Computed values

[GGA-PBE] high-temperature cubic barium sulfate: mass per unit volume = 3.84 g cm⁻³, atomization energy per atom = 5.00 eV/atom; vs measured: BaSO4 (Pnma): cohesive energy = 5.06 eV per atom (298 K, enthalpy of atomisation at 298.15 K); BaSO4 (barite, Pnma): density = 4.5 g/cm³ (pure)
[r²SCAN+U] hexagonal LiVCl3 (P6322, No. 182): ΔH_f = -1.76 eV/atom
[r²SCAN+rVV10] orthorhombic CaBi2 (Cmcm, No. 63): mean atomic volume = 30.6 Å3/atom; vs measured: volume = 30.82 Å³/atom (diffraction)
[r²SCAN+U+rVV10] RbCaCrF5 (Pmmm): theoretical min. direct gap = 3.41 eV